First-principles data

ordered AlTe0.25Se0.25S0.5 (space group R3m, no. 160) was studied in HSE06+D3(BJ), where its average volume per atom equals 24 Å3/atom. Within SCAN+rVV10, La3Te2S (space group P-3m1, no. 164) (at 6 GPa) is found to have an average volume per atom of 28 Å3/atom. Sn2VTa (space group I4mm, no. 107) was studied in PET-OMAD-S (machine-learned potential), where its average volume per atom equals 20 Å3/atom. Within HSE06, ordered PbS0.8Te0.2 (space group R-3m, no. 166) is found to have an average volume per atom of 28 Å3/atom. KNa3C4N4 (space group Pm) was studied in PBEsol, where its average volume per atom equals 29 Å3/atom. Within WC, CuLa3N (space group P4/mmm, no. 123) is found to have an average volume per atom of 23 Å3/atom. ordered Ga0.75Al0.25N (space group R3m, no. 160) (+0.8% uniaxial strain along [11-20]) was studied in HSE06, where its average volume per atom equals 11 Å3/atom. Within mBEEF, TiSiO4 (space group I-4m2) is found to have an average volume per atom of 10 Å3/atom. Within PBEsol, RhAlF6 (space group R-3, no. 148) (-3% uniaxial strain along [1-100]) is found to have an average volume per atom of 11 Å3/atom. Within optB86b-vdW, ordered Hf0.5Zr0.5B2 (space group Immm, no. 71) is found to have an average volume per atom of 10 Å3/atom. CaP (space group P-62m) was studied in r2SCAN, where its average volume per atom equals 24 Å3/atom. Within MACE-MPA-0 (machine-learned potential), Fe3Ge (space group Fm-3m, no. 225) is found to have an average volume per atom of 12 Å3/atom. When Fe3Ge (P63/mmc) is measured, the volume is 12.21 Å³/atom (diffraction). ZnCdMgS3 (space group R3m, no. 160) (-1% uniaxial strain along [11-20]) was studied in SevenNet-0 (machine-learned potential), where its average volume per atom equals 23 Å3/atom. AlGaScN3 (space group P3m1, no. 156) (+1% uniaxial strain along [1-100]) was studied in PET-OMat-S (machine-learned potential), where its average volume per atom equals 10 Å3/atom. ordered Al0.8Ga0.2N (space group Immm, no. 71) was studied in AM05, where its average volume per atom equals 8 Å3/atom. VNb2CN2 (space group Amm2, no. 38) was studied in optB86b-vdW, where its average volume per atom equals 10 Å3/atom.